Computed values

With r²SCAN, we obtain for the RbUAuSe3(110) surface (Cmcm, No. 63) (slab thickness = 11.9 Å) a magnetic moment of 0.33 μB/atom.
Calculations on Ni3Cu (C2/m, No. 12) with r²SCAN yield a magnetic moment of 0.48 μB/atom.
With GGA-PBEsol, we obtain for TiFePt2 (I4/mmm, No. 139) a magnetic moment of 0.60 μB/atom.
With HSE, we obtain for the (010) surface of WCoPt (Imm2) (9.2 Å film) a magnetic moment of 0.62 μB/atom.
Calculations on CoPtAl6 (Cm) with rMGGAC yield a magnetic moment of 0.19 μB/atom.
With HSE12s, we obtain for Fe8Pt6CoPd (P-1, No. 2) a magnetic moment of 1.96 μB/atom.
With GGA-PBEsol, we obtain for Nb3Fe (P4/mmm, No. 123) a magnetic moment of 0.04 μB/atom.
With r²SCAN, we obtain for FeCo3Ga2 (P4/mmm, No. 123) (remark: doubtful: the cells may be in different spin or electronic states, so their differences needn't come from the stated change) a magnetic moment of 0.85 μB/atom.
Calculations on the (001) face of YCrO3 (yttrium orthochromite) (Pnma, No. 62) (slab thickness = 10.4 Å) with PBEsol+U (remark: not the ground state) yield a magnetic moment of 0.60 μB/atom.
With GGA-PBEsol, we obtain for the Co4PtNi4(110) surface (I4/mmm, No. 139) (slab thickness = 10.6 Å) a magnetic moment of 1.12 μB/atom.
With WC, we obtain for the Co3Pd(10-10) surface (P63/mmc, No. 194) (slab thickness = 8.9 Å) a magnetic moment of 1.49 μB/atom.
Calculations on the (10-11) surface of HoOF (R-3m) (9.7 Å film) with GGA-PBEsol yield a magnetic moment of 1.33 μB/atom.
With HSE, we obtain for the TaMnGe(10-10) surface (P-62m, No. 189) (slab thickness = 16.7 Å) (remark: doubtful: the result may owe much to the strain of another method's geometry) a magnetic moment of 0.98 μB/atom.
Calculations on a 2D sheet of MnFeS2 (P-4m2, No. 115) (1L) with r2SCAN+D3(BJ) yield a magnetic moment of 1.87 μB/atom.
With r2SCAN+rVV10, we obtain for TaV3Pt8Ni4 (I222, No. 23) a magnetic moment of 0.12 μB/atom.
Calculations on HoAgTe2 (P-421m, No. 113) with HSE yield a magnetic moment of 1.00 μB/atom.
Calculations on the UPTe(100) surface (I4/mmm, No. 139) (slab thickness = 4.0 Å) with rVV10 yield a magnetic moment of 0.79 μB/atom.
Calculations on a thin film exposing the (101) face of Sc3Ru2Pt (approx. thickness: 12 Å, orientation: {310} (parent cubic basis), substitution: Fe for outermost Ru) with r²SCAN yield a magnetic moment of 0.21 μB/atom.
Calculations on the (001) surface of NaMoF6 (Fm-3m) (12.5 Å film) with SCAN+rVV10 yield a magnetic moment of 0.12 μB/atom.
With N12, we obtain for the (001) surface of Co2Pt (I41/amd) (16.4 Å film) a magnetic moment of 1.28 μB/atom.
Calculations on the (001) surface of ZrCo4P2 (P42/mnm) (7.0 Å film) with GGA-PBEsol yield a magnetic moment of 0.42 μB/atom.
Calculations on MnFeCoSi (F-43m) with GGA-PBEsol yield a magnetic moment of 1.00 μB/atom. Experimentally, it has a saturation moment per atom of 0.925 μB (quaternary Heusler, Y-type (LiMgPdSn)).
With BEEF-vdW, we obtain for the (110) surface of Sc3CoZn2 (P4/mmm) (9.0 Å film) a magnetic moment of 0.01 μB/atom.
Calculations on the Sc4FeRh3(100) surface (I4/mmm, No. 139) (slab thickness = 4.5 Å) with GGA-PBEsol yield a magnetic moment of 0.23 μB/atom.
With HSE, we obtain for the Sr2Fe2OSe2F2(100) surface (I4/mmm, No. 139) (slab thickness = 4.0 Å) a magnetic moment of 0.89 μB/atom.
With TM, we obtain for Mn2Fe3Ge3 (R-3m, No. 166) (remark: doubtful) a magnetic moment of 0.25 μB/atom.
Calculations on the (100) surface of BaTiNiAs2 (I-4m2) (12.0 Å film) with MS1 yield a magnetic moment of 0.11 μB/atom.
Calculations on the (110) face of MnAl (manganese aluminum) (Pm-3m, No. 221) (slab thickness = 6.2 Å) with r²SCAN yield a magnetic moment of 1.80 μB/atom.
Calculations on CrMn2Al (P4/mmm, No. 123) with LDA (remark: doubtful) yield a magnetic moment of 0.22 μB/atom.
With GGA-PBEsol, we obtain for the dittmarite-type KH2NiPO5(100) surface (slab thickness = 11.0 Å) a magnetic moment of 0.20 μB/atom.
Calculations on the AgCuF3(001) surface (Pnma, No. 62) (slab thickness = 8.3 Å) with r²SCAN (remark: doubtful) yield a magnetic moment of 0.20 μB/atom.
Calculations on Y2MnSe4 (Fd-3m) with r²SCAN yield a magnetic moment of 0.71 μB/atom.